First-principles data

Pb₄S₃Se (R-3m, No. 166), neutral Se vacancy defect (VSe), 32-atom host supercell, chemical potentials taken from the elemental phases | PBEsol | defect formation enthalpy ΔHf: 2.18 eV
hcp Cu(0001) slab, 8.3 Å slab | PBEsol | mean nearest-neighbor separation: 2.513 Å | distance between the top and bottom atomic planes of the slab: 6.172 Å | minimum atomic pair distance r_min: 2.513 Å
Cu2Sb-type AlGeMn(100) slab (P4/nmm, No. 129), 5.8 Å slab | LDA | magnetic moment per atom: 0.71 Bohr magnetons per atom
GeSi₅(11-20) slab (P3m1, No. 156), d_slab = 7.8 Å, hydrogen termination | optB88-vdW | electron affinity: 3.60 eV
SiGe7 (P-43m) | PBE | bulk modulus B: 60 GPa
Al₆AsP₅ (P31m, No. 157) | GFN1-xTB (tight binding) | Hill shear modulus: 36.04 GPa | aggregate Young's modulus Y (VRH): 92.14 GPa | maximum zone-centre phonon frequency ω_max of the modelled cell: 387.5 1/cm | alloy formation enthalpy from the P63mc parent compounds AlP and AlAs: -16.72 meV atom⁻¹
Ga3Al2P5 (Cm), neutral Ga vacancy (site 1 of 3), 30-atom cell, from the pure elements | PET-OMAD-S (machine-learned potential) | defect formation enthalpy ΔHf: 4.36 eV
C₃Nb₂Ta (Immm, No. 71), (001) biaxial strain ε = +2% (a {110} plane of the underlying cubic structure) | LDA | electronic DOS in a window of about ±0.4 eV centered on the Fermi energy: 0.353 states/eV per atom
CuNiSb₂ (P-3m1, No. 164), neutral Cu antisite on the Ni site (CuNi), cell size N_atoms = 36 | r²SCAN | mean outward relaxation of the nearest neighbours around the defect: 0.038 Å | maximum host-atom displacement: 0.061 Å
SZn, film with its surfaces parallel to the (10-10) planes, with a thickness of about 10 Å | PBEsol+U | electron affinity: 3.58 eV
cubic Li₂S(110) slab, 8.1 Å slab | WC (remark: doubtful: it includes the strain energy of another functional's geometry) | surface formation energy: 0.62 J/m2
N₂NbTa (Pmm2, No. 25), C substitutional on N (CN) (next to 4 Nb and 2 Ta), with 12.5% carbon | PBE (remark: doubtful) | electronic DOS in a window of about ±0.4 eV centered on the Fermi energy: 0.230 states/eV per atom
CdHg5Te6 (P1), neutral Te interstitial, 24-atom cell | PBEsol | maximum host-atom displacement: 1.282 Å
MoNiO₆Sr₂ (I4/m, No. 87), Fe substitutional on Ni (FeNi), substituted fraction x = 1/4 | PBEsol (remark: doubtful) | net μ_spin per cell: 10 Bohr magnetons | maximum spin magnetic moment on a single atom: 3.565 Bohr magnetons
MoO₆W (Pmc2₁, No. 26) | rVV10 | length of lattice vector a: 3.746 Å | b: 3.875 Å | lattice constant c: 14.19 Å | volumetric mass density: 6.059 g/cm³ | mean nearest-neighbor separation: 1.791 Å | average layer spacing d_avg: 7.094 Å
Li3TlTe3 (Pm-3m) | revPBE+D3(BJ) (remark: doubtful) | electronic DOS in a window of about ±0.4 eV centered on the Fermi energy: 0.356 states/eV per atom
Si₂TiZr (Pmn2₁, No. 31) | r²SCAN | formation energy per atom: -0.88 eV per atom
Os (P6₃/mmc, No. 194), Co substitutional (CoOs), substituted fraction x = 1/36 | PBE | length of lattice vector a: 2.748 Å | lattice constant c: 4.339 Å | average bond length at the dopant site (12 nearest neighbors): 2.706 Å | lattice volume change on a per-atom basis: -0.618 %
O₃Te (Pnma, No. 62) | MACE-MPA-0+D3(BJ) (machine-learned potential) | volume: 12.0 Å³ per atom; vs experiment: O3Te (R-3c): volume 11.27 Å³/atom (diffraction)
Cu₄KSe₃ (P4/mmm, No. 123), Cs substitutional on K (CsK), substituted fraction x = 1/4 | AM05 | electronic DOS in a window of about ±0.4 eV centered on the Fermi energy: 0.489 states/eV per atom
AlAs₆Ga₃In₂ (Cm, No. 8) | MACE-MPA-0 (machine-learned potential) | volume: 25.6 Å³ per atom
Al₅Cu₃Ru₂ (C2/m, No. 12) | PBEsol | electronic DOS in a window of about ±0.4 eV centered on the Fermi energy: 0.336 states/eV per atom
NRu₂(11-20) slab (R-3m, No. 166), 5.5 Å slab | r²SCAN | work function φ: 5.63 eV
HfSSe₃Ti (Pm, No. 6) | PBE | calculated energy gap: 0.00 eV